- AuCu3-type Sn₃Y: GGA-PBE compression modulus 57 GPa
- C15 Ni₂Y: GGA-PBE compression modulus 128 GPa
- LaN (No. 225), on the lattice of HoN: PET-OMat-S (machine-learned potential) compression modulus 283 GPa; vs experiment: LaN (rocksalt (B1), Fm-3m): bulk modulus = 135 GPa (powder, 300 K, high-pressure XRD)
- CoGeNi₂Si₂ (No. 6): PET-OMat-S (machine-learned potential) compression modulus 167 GPa
- W (No. 229): TPSS compression modulus 321 GPa; vs experiment: bulk modulus = 323.2 GPa (298 K, isothermal)
- 3C-CSi: GGA-PBEsol compression modulus 222 GPa; vs experiment: bulk modulus = 224 GPa (β (cubic))
- fcc CrH₂: r²SCAN (remark: not the ground state; doubtful) compression modulus 87 GPa
- ordered InSe₀.₅S₀.₅ (No. 160): LDA compression modulus 32 GPa
- AsSb₃Se₂Te₄ (No. 160): MACE-MPA-0+D3(BJ) (machine-learned potential) compression modulus 40 GPa
- C₂MoNZr₂ (No. 156): PET-OMAD-S (machine-learned potential) compression modulus 256 GPa
- zinc-blende GaN (No. 216): GGA-PBEsol compression modulus 188 GPa; vs experiment: GaN (wurtzite, P63mc): bulk modulus = 187 GPa (high-pressure X-ray diffraction)
- cubic O₃SrTi: PET-OMAD-S+D3(BJ) (machine-learned potential) compression modulus 185 GPa; vs experiment: bulk modulus = 174 GPa (cubic perovskite, adiabatic)
- Sr2TiFeO6 (P4/mmm): PET-OMat-S (machine-learned potential) compression modulus 138 GPa
- zinc-blende Si₀.₅Ge₀.₅: GGA-PBEsol compression modulus 82 GPa
- Li2BiVO6 (P4/m): MACE-MPA-0 (machine-learned potential) compression modulus 118 GPa
- ordered In₀.₄Al₀.₄Ga₀.₂P (No. 5): PET-OMat-S (machine-learned potential) compression modulus 72 GPa
- zinc-blende GaP (F-43m): GFN1-xTB (tight binding) compression modulus 69 GPa; vs experiment: bulk modulus = 89.3 GPa
- GeN₂SSr₆ (No. 123): PET-MAD-S 1.6 (machine-learned potential) compression modulus 49 GPa
- Co₂IrNi (No. 156): PET-OMat-S (machine-learned potential) compression modulus 209 GPa
- Al₃As₂P (No. 44): GGA-PBEsol compression modulus 77 GPa
- MoN₂Zr (No. 164): SevenNet-0 (machine-learned potential) compression modulus 342 GPa
- rock-salt TiC (Fm-3m): r2SCAN+rVV10 compression modulus 268 GPa; vs experiment: bulk modulus = 254 GPa
- AgCa₂Sn (No. 38): PET-OMAD-S (machine-learned potential) compression modulus 37 GPa
- TaNb2Bi3 (Cm): GGA-PBE compression modulus 111 GPa